Simulation summary

Calculations on La5Ga2Sb in I4/mcm with r2SCAN yield a field gradient Vzz (Sb) of -3.30 ×10²¹ V/m², a field gradient's asymmetry (Sb) of 0.00, a quadrupole coupling size (Sb) of 43.4 MHz and a highest NQR line (Sb) of 13.0 MHz.
With r2SCAN+rVV10, we obtain for triclinic C<sub>15</sub>H<sub>18</sub>ClIN<sub>2</sub>O<sub>2</sub>Pt in P-1 an electrons per atom (filled shells, C 2p) of 2.8, a band centre from the valence band top (filled shells, C 2p) of -5.01 eV, an electrons per atom (filled shells, O 2p) of 4.4, a band centre from the valence band top (filled shells, O 2p) of -3.91 eV, an electrons per atom (filled shells, I 5p) of 5.5 and a band centre from the valence band top (filled shells, I 5p) of -0.42 eV.
With r2SCAN, we obtain for monoclinic Sc(O<sub>2</sub>)(PO<sub>4</sub>) in P2<sub>1</sub>/c a field gradient Vzz (Sc) of 2.03 ×10²¹ V/m², a field gradient's asymmetry (Sc) of 0.75, a quadrupole coupling size (Sc) of 10.8 MHz, a highest NQR line (Sc) of 2.18 MHz, a field gradient Vzz (P) of 0.23 ×10²¹ V/m² and a field gradient's asymmetry (P) of 0.81.
Calculations on BaDy2CuO5 in Pnma with r2SCAN+U (remark: 4f levels left out) yield an energy above hull of 0.0 meV/atom, a density of 8.20 g/cm³ and a net moment without 4f moments of 0.00 μB per formula unit.
With r2SCAN + spin-orbit coupling, we obtain for monoclinic RaCoTeO<sub>6</sub> in C2 a magnetic anisotropy constant of 0.24 MJ/m³ and a magnetic anisotropy energy of 0.20 meV per magnetic atom.
With r2SCAN, we obtain for orthorhombic Fe-Pt compound Fe<sub>5</sub>Pt in Cmmm a log moment slope with log volume of 0.39 and a hydrostatic bulk modulus of 197 GPa.
With r2SCAN+U+rVV10, we obtain for RbCrI3 in C2/c a volume of 38.2 Å³ per atom. In the lab, RbCrI3 (C2) shows a volume of 37.65 Å³/atom (diffraction).
Calculations on monoclinic AuSbSe in C2/c with HSE06 yield a computed least direct gap of 0.81 eV, a computed band gap with spin-orbit coupling of 0.41 eV and a computed least direct gap with spin-orbit coupling of 0.79 eV.
Calculations on Sc2Pd3Sn2 in R3m with r2SCAN yield an elastic constant (C11) of 177 GPa, an elastic constant (C12) of 103 GPa, an elastic constant (C13) of 79.1 GPa, an elastic constant (C33) of 182 GPa, an elastic constant (C44) of 36.5 GPa and an elastic constant (C14) of -16.3 GPa.
Calculations on C18H18O6Zn in C2 with r2SCAN+rVV10 yield a nearest neighbours (H–O) of 0.98 Å, a nearest neighbours (H–C) of 1.08 Å, a nearest neighbours (C–O) of 1.26 Å, a nearest neighbours (C–C) of 1.34 Å and a nearest neighbours (Zn–O) of 1.99 Å.
With r2SCAN, we obtain for orthorhombic Ag-Zn-Al compound AgZn<sub>5</sub>Al<sub>2</sub> in Pbam a field gradient Vzz (Ag) of -2.62 ×10²¹ V/m², a field gradient's asymmetry (Ag) of 0.23, a field gradient Vzz (Al) of -0.74 ×10²¹ V/m², a field gradient's asymmetry (Al) of 0.87, a quadrupole coupling size (Al) of 2.64 MHz and a highest NQR line (Al) of 0.712 MHz.
With r2SCAN+rVV10, we obtain for tetragonal La<sub>4</sub>PTe<sub>3</sub> in I4/mmm an interband ε2 (0.5 eV) of 31, an interband ε2 (0.75 eV) of 5.9, an interband ε2 (1 eV) of 2.3, an interband ε2 (1.25 eV) of 1.4, an interband ε2 (1.5 eV) of 1.5 and an interband ε2 (2 eV) of 2.5.
With r2SCAN, we obtain for NaSb(CO3)(SO4) in P21 a computed least direct gap with spin-orbit coupling of 4.61 eV.
With r2SCAN, we obtain for orthorhombic RbLiLa<sub>2</sub>S<sub>4</sub> (rubidium lithium lanthanum sulfide) in Cmcm a r2SCAN gap without the coupling of 2.33 eV.
With r2SCAN+U, we obtain for triclinic Li<sub>3</sub>NiAl<sub>2</sub>O<sub>6</sub> (lithium nickel aluminum oxide) in P-1 a volume of 8.1 Å³ per atom.
With r2SCAN+rVV10, we obtain for monoclinic C<sub>5</sub>H<sub>10</sub>N<sub>2</sub>O in Cc a gap slope with pressure of -120 meV/GPa, a computed gap slope with log volume of 1.38 eV, a computed least direct gap slope with log volume of 1.20 eV and a hydrostatic bulk modulus of 11.5 GPa.